- Sr2OIBr [#46]: vdW-DF-cx volume 29.3 A^3/atom
- Sr2ScSbO6 [I4/m]: DFT-PBEsol lowest ω_opt(Γ) (< 0 if imaginary) -56.78 1/cm, ε_∞ (isotropic average) 4.282, long-wavelength index of refraction (isotropic average) 2.069, refractive index difference n_e − n_o 0.026
- VPd7 [#139], uniaxially strained by +2% along [110], zero transverse strain: DFT-PBEsol calculated band gap E_g 0.00 eV
- Bi2Ti4O11 [C2/m]: DFT-HSE06 calculated E_g (direct) 4.034 eV
- LaPd2Ga [#166]: optB86b-vdW volume 20.4 A^3/atom
- Ca2NH [R-3m]: vdW-DF3-opt1 volume 15.5 A^3/atom [measured: Ca2NH (Fd-3m): volume 16.28 Å³/atom (293 K, diffraction)]
- ZrCuSi [#187]: SCAN E_f -0.69 eV per atom
- VIrGa [#107]: AM05 N(E) within ~0.2 eV of E_F 0.770 states/eV per atom, ⟨v_F⟩ 2.945 10⁵ m/s, free-carrier plasma energy averaged over all directions 4.111 eV, basal-plane Drude plasma energy ħω_p 3.498 eV, c-axis unscreened plasma energy 5.120 eV, orientation-averaged ρλ product 10.84 10⁻¹⁶ Ω m²